Computed values

ZrRuFeGe in F4̄3m by PBE0 => calculated smallest direct gap 2.074 eV, median optical excitation energy 4.750 eV
SrNi2GaAl in I-4m2 by PBEsol (remark: without LO-TO splitting) => top zone-centre optical mode 274 cm^-1
NiAuIn in Imma, under uniaxial strain of +1.6% in the [010] direction, other dimensions fixed by r²SCAN => average nearest-neighbor distance ⟨dNN⟩ 2.646 Å, min. Au–1NN distance 2.646 Å, maximum first-shell Au–neighbour separation r_max 3.376 Å
MoCo₂Al₃ in P4/mmm by r²SCAN => mass density 6.512 g/cc, average nearest-neighbor distance ⟨dNN⟩ 2.486 Å, a 2.782 Å, c 9.709 Å, avg. NN distance at the Mo site (12 neighbors) 2.790 Å
Cu₂Co₈In₅Ga in I4/mmm by r²SCAN => density of states within about 0.4 eV of the Fermi energy 0.748 states/eV per atom, spin polarization around the Fermi energy -50.08 %, largest local magnetic moment (spin contribution) 1.736 μB
Zr3NbAl2N2 in P3m1 by PBEsol => optical reflectivity at a wavelength of 589 nm 50.31 %, RI at 589 nm 3.597, 589 nm extinction coefficient 2.797, RI at 193 nm 1.856, 193 nm extinction coefficient 2.321
BaPbScTiO₆ in F4̄3m by PBEsol => lowest optical phonon frequency at Γ (imaginary shown as negative) -95.54 cm^-1
chalcopyrite CuGaS₂ in I4̄2d by LDA => V/N 18.0 Å³/atom; vs experiment: volume = 18.75 Å³/atom (diffraction)
Ga₂Al₄P₅As in P3m1 by PBEsol => hole eff. mass (directional harmonic avg.) 0.343 mₑ
Ti₄CN in Cmmm by LAK (remark: doubtful: it includes the strain energy of another functional's geometry) => formation energy from the elements -1.03 eV per atom
Cu₅Ge in C2/m, ε_biax = -1.2% in the (100) plane by MACE-MPA-0 (machine-learned potential) => V/N 12.4 Å³/atom
TaNbCo4 in P-6m2 by HSE12s => density of states within about 0.4 eV of the Fermi energy 0.416 states/eV per atom, spin polarization around the Fermi energy 11.77 %, largest local magnetic moment (spin contribution) 2.330 μB
Pt₅Cu in P4/mmm by LDA => formation energy from the elements -0.04 eV per atom
GaCoF₆ in R3̄, uniaxial [0001] strain of +0.75% by r²SCAN (remark: doubtful: the run may have ended in a false, metastable or unconverged electronic or spin state) => density of states within about 0.2 eV of the Fermi energy 0.647 states/eV per atom
NaLi₂AgI₄ in Ama2 by PBEsol => B0 17 GPa
Fe₂Pd₃Au in P4/mmm, NSP calculation by OFR2 => density of states within about 0.4 eV of the Fermi energy 1.819 states/eV per atom
HfTaV2O6 in R3, at 5 GPa by r²SCAN => a 5.120 Å, c 14.61 Å, mass density 8.369 g/cc, average nearest-neighbor distance ⟨dNN⟩ 2.033 Å, min. V–1NN distance 2.064 Å, maximum first-shell V–neighbour separation r_max 2.121 Å
CaPtPd2 in P4/mmm by PBEsol => B0 135 GPa
PdFe₅B₂ in Immm by r²SCAN => B0 185 GPa
HfTi₅Sn₂O in Cm by r²SCAN => mass density 7.452 g/cc, average nearest-neighbor distance ⟨dNN⟩ 2.304 Å, a 10.52 Å, cell length b 5.901 Å, c 4.818 Å, conventional unit cell angle β 90.09 degrees
MnPtCo₃Ni₃ in Amm2 by r²SCAN => density of states within about 0.2 eV of the Fermi energy 0.727 states/eV per atom, spin polarization around the Fermi energy -59.87 %, largest local magnetic moment (spin contribution) 3.522 μB
Ba₂IrAu in R3m, ε_biax = +2.4% in the (0001) plane by M06-SX (remark: doubtful: the average over energy may be far from the value at the Fermi level itself, and can even change the other way) => density of states within about 0.2 eV of the Fermi energy 0.379 states/eV per atom
Ag₅FI₄ in I4/mmm by r²SCAN => formation energy from the elements -0.46 eV per atom
Cs₂GeCl₂At₂ in I4/mmm, at the lattice parameters of Cs₂SnCl₂At₂ by r²SCAN => B0 8 GPa